Simulation summary

optB86b-vdW run on tetragonal yttrium nickel mercury germanide (YNiHgGe2) (I-4m2), in the unit cell of YNiHgSi2 finished: density of states within about 0.2 eV of the Fermi energy = 0.245 states/eV per atom
PET-OMat-S (machine-learned potential) run on monoclinic Be2Si2P3Sb (C2) finished: VRH shear modulus G = 57.30 GPa, Young's modulus (Voigt–Reuss–Hill average) = 138.4 GPa, νH = 0.207, longitudinal sound velocity vl (polycrystalline) = 6.941 km/s, shear sound speed (polycrystalline) = 4.218 km/s, Debye temperature from elastic constants = 523.5 K
HISS run on cubic Pd-Cd compound Pd7Cd (Fm-3m), uniaxial ε_[110] = +2.4%, ε⊥ = 0 finished: density of states within about 0.2 eV of the Fermi energy = 1.009 states/eV per atom, E_strained − E_unstrained = 5.655 meV/atom, axial stress under uniaxial loading (tensile positive) = 4.710 GPa
r2SCAN run on rhombohedral cadmium indium tin oxide (CdIn2SnO6) (R3), uniaxial ε_[1-100] = +3%, ε⊥ = 0 (remark: without LO-TO splitting) finished: highest optical phonon frequency at Γ = 595 1/cm
BEEF-vdW run on trigonal GeScSbSe (P3m1) (remark: without LO-TO splitting) finished: highest optical phonon frequency at Γ = 279 1/cm
PBEsol run on orthorhombic CdSiAsP (I2_12_12_1) finished: atomic volume = 22.2 Å^3/atom
TASK run on tetragonal MgAg2GeO4 (I-4) finished: calculated Eg^dir = 1.736 eV
LDA run on CuPt-ordered Ga2AsSb (R3m), -1.5% biaxial strain in the (0001) plane finished: density of states within about 0.2 eV of the Fermi energy = 0.022 states/eV per atom, E_strained − E_unstrained = 5.048 meV/atom, average in-plane stress (tensile positive) = -2.225 GPa
r2SCAN run on monoclinic Mg2CdC3N6 (C2/m) (remark: doubtful: two programs disagree under PBEsol) finished: isotropic average of the lattice thermal conductivity tensor at room temperature = 8.409 W/m-K, lattice thermal conductivity (κxx + κyy + κzz)/3 at room temperature with one isotope per element = 8.500 W/m-K
r2SCAN+SOC run on rhombohedral Al4NAs2P (R3m) finished: atomic volume = 18.9 Å^3/atom
HSE06 run on BaTiTa2O8 (P-3m1), on the lattice of BaTiV2O8 finished: average nearest-neighbor distance ⟨dNN⟩ = 1.903 angstrom, average Ta-site bond length (4 nearest neighbors) = 1.820 angstrom
PET-MAD-S 1.6 (machine-learned potential) run on TaTiN2 (Pmn21) finished: lowest optical-branch frequency at the BZ center (negative for an imaginary mode) = -50.07 1/cm
PBEsol run on monoclinic TaPO (P2_1/c) finished: atomic volume = 13.9 Å^3/atom
SevenNet-0 (machine-learned potential) run on Fe3Al2Si (P4/mmm) finished: bulk modulus B = 198 GPa
LDA (VWN) run on TiNbSiC (P-6m2) finished: density of states within about 0.2 eV of the Fermi energy = 0.546 states/eV per atom
SCAN run on cubic tantalum cobalt sulfide (TaCo3S4) (P-43m) (remark: not the ground state) finished: magnetic moment = 0.75 μB per atom
PBEsol run on orthorhombic tin lead germanide (SnPbGe4) (Imm2), shear strain of +6.75% between the [010] and [100] directions finished: density of states within about 0.2 eV of the Fermi energy = 0.191 states/eV per atom, E_strained − E_unstrained = 6.818 meV/atom, shear stress = 1.161 GPa
LDA run on trigonal chromium hafnium arsenide (CrHfAs2) (P-3m1), biaxially strained by -1% in the (0001) plane finished: density of states within about 0.4 eV of the Fermi energy = 0.559 states/eV per atom, highest spin moment of any atom = 2.624 μB
PET-OMat-S (machine-learned potential) run on rhombohedral magnesium lead iron sulfide (MgPb2Fe2S5) (R3m) finished: lowest optical-branch frequency at the BZ center (negative for an imaginary mode) = 36.10 1/cm
r2SCAN run on CuPd2In3 (P-3m1) (remark: without LO-TO splitting) finished: highest optical phonon frequency at Γ = 157 1/cm
PBEsol run on rhombohedral Sr-Ni-Au-Cd compound SrNiAuCd (R3m), biaxially strained by +3% in the (11-20) plane finished: calculated band-gap energy = 0.00 eV
r2SCAN+rVV10 run on hexagonal BN (P-6m2) finished: calculated band-gap energy = 4.89 eV [expt.: optical gap 6.04 eV (deep-UV cryogenic micro-photoluminescence of the exciton)]
r2SCAN+rVV10 run on monoclinic copper gold fluoride (CuAuF4) (C2/m) (remark: doubtful: the cell and its end members may not have kept one structure) finished: AuF2–CuF2 mixing energy (Cmce endmembers as reference) = 0.302 meV/atom
HSE06 run on monoclinic Cu2ZnGeS3Te (Cm) finished: atomic volume = 20.8 Å^3/atom